Calculated properties

ScGaO$_3$ [#194] by DFT-PBEsol -> E$_{form}$ -2.55 eV per atom
CoB [#141], +1% biaxial strain in the (001) plane by DFT (LDA) -> average DOS within approximately ±0.2 eV of the Fermi level 0.735 states/eV per atom
Sr$_6$AgIn [#139], -1.5% uniaxial strain along [110] by DFT (r2SCAN) -> cell parameter a 5.770 Å, c-axis lattice parameter 20.86 Å, density ρ 3.579 g/cc, average distance from each atom to its closest neighbor 3.595 Å, shortest Ag–X distance (X in the first shell) 3.446 Å, maximum first-shell bond length around silver 3.446 Å
GaIn2AlN4 [P4/mmm] by SevenNet-l3i5 (machine-learned potential) -> E$_{form}$ 0.03 eV per atom
NaMoIn2F6 [P4/mmm], P4/mmm order with 33% unlike pairs by hybrid DFT (HSE06) -> calculated band gap E$_g$ 2.67 eV
BNH5Br [Cmc21] by HLE17 -> median photon energy of the optical transitions 11.14 eV
BeHgZnS$_3$ [#44] by rSCAN (remark: doubtful: it includes the strain energy of another functional's geometry) -> E$_{form}$ -0.75 eV per atom
ordered RhAl$_{1.5}$In$_{1.5}$ [#26], at 2 GPa by DFT (LDA) -> average DOS within approximately ±0.4 eV of the Fermi level 0.359 states/eV per atom
CS$_2$ [#64] by r²SCAN+D3(BJ) (remark: without LO-TO splitting) -> highest Γ-point phonon frequency 1576 cm-1; vs measured: highest zone-centre phonon 1530 cm⁻¹ (ATR infrared)
Tl$_2$Ni$_3$Se$_4$ [#69], +1.2% shear strain between [010] and [100] by DFT (r2SCAN) -> strain energy per atom 0.142 meV/atom, shear component of the stress tensor 0.172 GPa
ordered Sn$_{0.5}$Si$_{3.5}$Ge$_3$C [#160], +1.6% biaxial strain in the (0001) plane by BEEF-vdW -> strain energy per atom 5.719 meV/atom, mean in-plane stress (negative in compression) 2.866 GPa
Ca2ZnIn2 [C2/m] by DFT (r2SCAN) -> mean distance between the In site and its first-shell neighbors 3.190 Å
PbGe3 [P-4m2] by MGGAC -> average DOS within approximately ±0.2 eV of the Fermi level 0.018 states/eV per atom
SnSe [#87], +1.6% biaxial strain in the (001) plane by DFT-PBEsol -> atomic volume 32.5 Å3/atom; vs measured: unstrained SnSe (Fm-3m): volume 27.27 Å³/atom (diffraction)
La$_2$Hf$_2$O$_7$ [#4] by DFT (r2SCAN) -> average distance from the Hf site to its 6 nearest neighbors 2.089 Å
Pb$_7$STe$_6$ [#12], +0.5% biaxial strain in the (001) plane by DFT (r2SCAN) -> maximum first-shell bond length around sulfur 3.086 Å, perpendicular strain ε$_⊥$ along the (001) normal -0.363 %
CoNiSi [#194], on the lattice of CoPdSi by revTPSS -> magnetization M 0.00 μB/atom
Cr$_4$IrRhSi$_2$ [#115] by DFT-PBEsol (remark: doubtful) -> density ρ 9.559 g/cc, average distance from each atom to its closest neighbor 2.502 Å, cell parameter a 4.096 Å, c-axis lattice parameter 5.792 Å, average distance from the Cr site to its 8 nearest neighbors 2.508 Å
WMo$_2$Se$_6$ [#187], +3% biaxial strain in the (0001) plane by HSE06+D3 -> cell parameter a 3.362 Å, c-axis lattice parameter 20.05 Å, density ρ 7.189 g/cc, average distance from each atom to its closest neighbor 2.530 Å, shortest W–X distance (X in the first shell) 2.534 Å, maximum first-shell bond length around tungsten 2.534 Å
La$_2$NiSnO$_6$ [#123], at 4.5 GPa by DFT-PBEsol (remark: doubtful) -> atomic volume 12.1 Å3/atom
CaBe2Ge2-type YIr$_2$Si$_2$ by DFT (r2SCAN) -> atomic volume 16.6 Å3/atom; vs measured: volume 16.12 Å³/atom (293 K, diffraction)
Na$_5$NpO$_6$ [#12] by DFT-PBEsol -> static k value 12.3
Zr$_2$VTe$_4$ [#2] by hybrid DFT (HSE06) (remark: doubtful: it includes the strain energy of another functional's geometry) -> E$_{form}$ -1.03 eV per atom
ordered CaAl$_{0.5}$Ga$_{0.5}$N [#99], on the lattice of Ca2InGaN2 by SCAN -> calculated band gap E$_g$ 0.00 eV